Simulation summary

Crystal, Symmetry, System, Functional, Result, experimental value
AlBa3N3, "P2_1/c, no. 14", "temperature: 900, bands: hse06, carriers: electrons, doping: 19", phonons at Γ and the response to a field (r2SCAN), AMSET input static dielectric constant ε0 24.1; effective phonon energy for polar optical scattering 45 meV, -
phenakite (beryllium orthosilicate), -, -, first-order quasi-harmonic phonons in HSE06 (with r2SCAN's k-mesh correction), quasi-harmonic atomic volume at 300 K (HSE06) 8.89 Å³ per atom; degree of cancellation of the positive part of the thermal expansion by negative-γ phonon modes at 300 K with the HSE06 hybrid functional 4 %, volume 8.85 Å³/atom (diffraction)
Ga2Ni2CoGe, "P2_12_12_1, no. 19", -, r²SCAN, calculated band gap 0.00 eV, -
ZnAg2SiO4, "P2_1, no. 4", -, HSE, calculated band gap 2.37 eV, -
InPtDy, "P-62m, no. 189", -, isotropic Eliashberg theory in r2SCAN, superconducting transition temperature from isotropic Eliashberg theory 3.4 K, -
orthorhombic strontium tin oxide, "Pnma, no. 62", -, HSE, calculated band gap 3.54 eV, "band gap 4.27 eV (orthorhombic perovskite, indirect)"
Be3MgS4, "I-42m, no. 121", -, r²SCAN, magnetic moment 0.00 μ_B/atom, -
lithiated spinel TiLiO2, -, -, r²SCAN, "transparency bandwidth above the lowest plasmon energy 2.21 eV; CIELAB chroma 66; CIELAB lightness 47; colour coordinate a* 54; b* color value (+ yellow, − blue) 38; minimum plasma energy over polarizations 1.18 eV", -
antifluorite K2O, Fm-3m, -, r²SCAN, "a-axis lattice thermal conductivity at 300 K (r2SCAN, phonon BTE) 3.89 W m⁻¹ K⁻¹; lattice thermal cond. κ_latt ∥ b (T = 300 K, r2SCAN, Boltzmann eq.) 3.89 W m⁻¹ K⁻¹; c-axis lattice thermal conductivity at 300 K from the Boltzmann transport equation with r2SCAN 3.89 W m⁻¹ K⁻¹; phonon mean-free-path at a normalised accumulated thermal conductivity of 0.5 at 300 K (Peierls–Boltzmann equation, r²SCAN) 10.2 nm; average LTC at 300 K excluding isotope scattering, from r2SCAN Boltzmann transport calculations 3.91 W m⁻¹ K⁻¹; τ_4ph⁻¹/τ_tot⁻¹ for heat-carrying modes (r2SCAN-BTE, T = 300 K) 16.0 %", -
CaAu2Si2, I4/mmm, -, "phonons alone in r2SCAN, at 300 K", r2SCAN electron mean free path at 300 K 11.4 nm, -
C40 vanadium disilicide, -, spin-orbit: if heavy, isotropic Eliashberg theory in r2SCAN, Tc from the isotropic Eliashberg equations using r2SCAN with any SOC correction applied 0.6 K, -
PtRuRe6, "P-6m2, no. 187", -, r²SCAN, G-modulus 197 GPa; elastic modulus 500 GPa, -
CuAgBaGeTe4, "P3_1, no. 144", -, r²SCAN, G-modulus 17 GPa; elastic modulus 43 GPa, -
ordered Cu2Cd0.5Zn0.5SnS4, "P-42m, no. 111", -, perturbation theory (r2SCAN), clamped-ion permittivity ε∞ used for AMSET transport calculations 9.7, -
SrLaAlSiO6, F-43m, -, r²SCAN, volume per atom 10.4 Å³ per atom, -
Os2TiAl, P4/mmm, (212) surface, r²SCAN, surface formation energy 3.05 J/m^2, -
2H-copper(I) ferrite, -, -, r2SCAN+U, mass per unit volume 5.48 g/cm³; ΔE vs. competing phases 7 meV atom⁻¹, "CuFeO2 (delafossite, R-3m): density 5.52 g/cm³ (calculated from cell of artificial material, X-ray density)"
Ta2B2C, "R-3m, no. 166", -, isotropic Eliashberg theory in r2SCAN, r2SCAN-based critical temperature within the isotropic Migdal–Eliashberg formalism 6.1 K, -
Cs2SnGe, I-4c2, -, r²SCAN, magnetic moment 0.00 μ_B/atom, -
alpha-titanium nitride bromide, -, -, rev-vdW-DF2, enthalpy of formation -1.49 eV/atom, -
MgSi, "P2_1/m, no. 11", (10-2)-oriented surface, r²SCAN, surface formation energy 0.82 J/m^2, -
BaGa3AlThN6, P1, -, HSE, "calculated smallest direct band-gap energy Eg,dir 3.40 eV", -
Y3GeSi5, P-62m, -, r²SCAN, magnetic moment 0.00 μ_B/atom, -
SnHgRa2, "Pmma, no. 51", -, Boltzmann equation in r2SCAN, "proportion of κL due to wave-like phonon tunnelling at 300 K (Boltzmann equation, r2SCAN) 13.42 %; r2SCAN BTE mode-averaged phonon linewidth normalized by frequency at 300 K 4.96 %", -
CdAg2GeO4, "I-4, no. 82", -, r²SCAN, "T_vis (daylight, 10 nm thick film) 83 %; plasmonic figure of merit −ε′/ε″ at 633 nm 0.00; reflectance (633 nm) 17 %; polarization contrast in reflectance at 633 nm 0 points; red-green coordinate a* minus yellow-blue coordinate b* 1.0", -
Al3CuSb2Te2, "Pmc2_1, no. 26", -, Boltzmann equation in r2SCAN, "proportion of κL due to wave-like phonon tunnelling at 300 K (Boltzmann equation, r2SCAN) 0.80 %; κL,max/κL,min at 300 K (r2SCAN, BTE) 1.71; lowest principal lattice thermal conductivity at 300 K from the phonon Boltzmann equation with r2SCAN force constants 8.27 W m⁻¹ K⁻¹; r2SCAN BTE mode-averaged phonon linewidth normalized by frequency at 300 K 0.77 %; κl,avg at T = 300 K (r²SCAN) 11.2 W m⁻¹ K⁻¹", -
ThLi2As2, "P-3m1, no. 164", -, "HSE06 with spin-orbit coupling where it matters, at 300 K", density of states effective mass of holes calculated with the HSE06 hybrid functional 0.49 mₑ, -
CoSbTe, P21/c, -, r²SCAN, calculated band gap 0.00 eV, -
MoSiSe4, "P-3m1, no. 164", "temperature: 300, bands: hse06, doping: 20", "Boltzmann transport at a constant relaxation time (r2SCAN's bands fitted to HSE06's, with spin-orbit coupling)", "thermopower at 300 K for hole doping of 10²⁰ cm⁻³ within the constant scattering time approximation 83 μV K⁻¹; transport effective mass of holes for p = 10²⁰ cm⁻³ at 300 K 1.06 mₑ; complexity factor (p-type, 10²⁰ carriers/cm³, 300 K) 0.4; (S²σ)_max for hole doping (CRTA, τ = 10 fs, T = 300 K) 2.4 μW/(cm K²); best-axis power factor S²σ at optimal hole doping at 300 K for a relaxation time of 10 fs 4.5 μW/(cm K²); p-type PF_best/PF_worst at 300 K and the optimal doping for the best axis 1.0", -
Ru2TiO6, "P4_2/mnm, no. 136", -, r²SCAN, mass per unit volume 6.05 g/cm³; ΔE vs. competing phases 41 meV atom⁻¹; crystal binding energy relative to isolated atoms 5.68 eV/atom, -
ordered Mg0.5Zn0.5S, "P-4m2, no. 115", -, HSE, "calculated smallest direct band-gap energy Eg,dir 3.62 eV; mass per unit volume 3.00 g/cm³; ΔE vs. competing phases 17 meV atom⁻¹", -
Be3ZnTe4, "C2, no. 5", (210)-oriented surface, r²SCAN, surface formation energy 0.40 J/m^2, -